Simulation summary

Compound	Space group	Case	Functional	Calculated energy gap [eV]	observed
Cs₂Li₄UO₆	P-3m1	-	HSE06	4.09	-
CsIO3	R3m	-2.4% biaxial strain in the (0001) plane, other dimensions held	HSE06@PBE	3.88	unstrained CsIO3 (R3m): band gap 4.2 eV (powder)
C₃BrN	P2₁/m	P = 4 GPa	DD-r²SCANH	4.98	-
GeBr₃	R-3	-	r²SCANh	3.81	-